Simulation summary

r²SCAN gives Cu7S8 (R-3m, rhombohedral) a volume of 16.9 Å³/atom.

r2SCAN+rVV10 gives RbBiAl2O6 (C2/m, monoclinic) a volume of 15.6 Å³/atom.

r2SCAN+rVV10 gives orthorhombic perovskite potassium calcium trichloride a volume of 27.9 Å³/atom.

r2SCAN+D3 gives NbCI (Pmmn) a volume of 23.0 Å³/atom.

r2SCAN+rVV10 gives Sr5SnBr6 (C2/m) a volume of 38.3 Å³/atom.

r2SCAN+U predicts that VOF (vanadium(III) oxyfluoride) (Pnma, orthorhombic) has a volume of 12.0 Å³/atom.

r2SCAN+U predicts that Cs3NiO2(O2)2 (C2, monoclinic) has a volume of 23.2 Å³/atom.

r2SCAN+U+rVV10 gives MnCr2I6 (Pnnm) a volume of 33.8 Å³/atom.

r2SCAN+rVV10 predicts that LuWO4Cl (P-1) has a volume of 16.5 Å³/atom.

GGA-PBE gives LiLaTiO4 (P4/nmm) a volume of 12.5 Å³/atom. When LiLaTiO4 (P4/nmm) is measured, the volume is 12.28 Å³/atom (diffraction).

r²SCAN gives TiSeBr (Pm, monoclinic) a volume of 25.2 Å³/atom.

r²SCAN predicts that BaSr2BN3 (P4/mmm, tetragonal) has a volume of 19.1 Å³/atom.

GGA-PBE gives Pd8PtAs (C2/m, monoclinic) a volume of 15.4 Å³/atom.

HSE predicts that Na2CO3 (disodium carbonate) (P-62m, hexagonal) has a volume of 11.1 Å³/atom. Experimentally, Na2CO3 (C2/m) has a volume of 11.39 Å³/atom (110 K, diffraction).

r²SCAN gives cubic Laves phase YCo2 (Fd-3m, cubic) (spin-unpolarized) a volume of 14.6 Å³/atom. Measurements on YCo2 (Fd-3m) find a volume of 15.65 Å³/atom (diffraction).

r2SCAN+rVV10 predicts that TaAs (tantalum monoarsenide) (I41md, tetragonal) has a volume of 17.2 Å³/atom.

r²SCAN gives K3CrS4 (P-421c, tetragonal) a volume of 27.8 Å³/atom.

GGA-PBE predicts that Sc2PdTe (Fm-3m, cubic) has a volume of 20.8 Å³/atom.

r²SCAN predicts that HfCo3B (P4/mbm, tetragonal) has a volume of 11.2 Å³/atom.

r2SCAN+rVV10 gives TlHg3O2F3 (Cmc21, orthorhombic) a volume of 16.4 Å³/atom.

r2SCAN+rVV10 predicts that Cs4AuCl5 (Amm2, orthorhombic) has a volume of 32.6 Å³/atom.

r2SCAN+rVV10 predicts that AlBS3 (C2/m) has a volume of 16.2 Å³/atom.

GGA-PBE gives Na2MgSn (P63/mmc, hexagonal) a volume of 28.2 Å³/atom. Experimentally, it has a volume of 27.85 Å³/atom (293 K, diffraction).

r2SCAN+U+rVV10 gives Tl3Fe2Br2Cl7 (C2/m, monoclinic) a volume of 25.7 Å³/atom.